Computed values

formula, symmetry, case, functional, result, experimental value
SiTe, Cmc21, (010) surface, r2SCAN+rVV10, E_surf 0.16 J/m², -
KOsF6, R-3, -, HSE, "computed smallest direct band-gap energy E_g,dir 3.81 eV", -
YRh3Si2, "Imma, no. 74", -, r²SCAN, mass per unit volume 7.99 g cm⁻³; energy above the lowest-energy combination of other phases -37 meV/atom; energy of cohesion 6.09 eV per atom; D(E_F) 0.16 per eV per atom, -
high quartz (silicon dioxide), -, -, r²SCAN, enthalpy of formation -3.00 eV per atom, "SiO2 (α-quartz, P3121): formation enthalpy = -217 kcal/mol"
Cd3(TeO3)2Cl2, "C2/m, no. 12", -, r2SCAN+D4, lowest optical phonon frequency ω_opt(Γ) -49 cm-1; max. Gamma-point phonon frequency (incl. LO/TO splitting) 803 cm-1, -
BaGe2O5, Cmce, -, r²SCAN, enthalpy of formation -2.24 eV per atom, -
K2Pd3S4, "Fddd, no. 70", -, HSE, computed band-gap energy 2.18 eV, -
tetragonal TiSnO3, -, -, HSE, "computed smallest direct band-gap energy E_g,dir 3.34 eV; computed E_gap with SO coupling 2.32 eV; mass per unit volume 5.28 g cm⁻³; energy above the lowest-energy combination of other phases 106 meV/atom", "TiSnO3 (R-3): band gap = 1.82 eV (powder, diffuse reflectance)"
Ni2FeSbO6, "R3, no. 146", -, HSE, V/N 10.4 Å3/atom, -
stannite copper cadmium germanium selenide, -, gap: HSE06, "Meep, on r2SCAN+rVV10 with the gap of HSE06", mask-induced best-focus difference between two pitches 6.1 nm; dense L/S contrast of the mask 98.5 %, -
Gd2Co2Al, "Immm, no. 71", -, r²SCAN, compression modulus 79 GPa, -
MnAu4, "I4/m, no. 87", -, r²SCAN, mass per unit volume 16.42 g cm⁻³; energy above the lowest-energy combination of other phases -14 meV/atom; energy of cohesion 3.56 eV per atom; D(E_F) 0.29 per eV per atom, density = 16.7 g/cm³ (ordered tetragonal)
Cu2ZnSnTe2S2, "C2, no. 5", -, r2SCAN+rVV10, "κ_L along the highest-κ direction at room temperature (r2SCAN, BTE) 7.32 W/m-K", -
NdSb3Te6, "P2_1/m, no. 11", -, HSE06+D3, V/N 31.3 Å3/atom, -
Bi2SeS2, "R-3m, no. 166", -, rev-vdW-DF2, enthalpy of formation -0.38 eV per atom, -
GdHfB4, "P6/mmm, no. 191", -, r²SCAN, computed band-gap energy 0.00 eV, -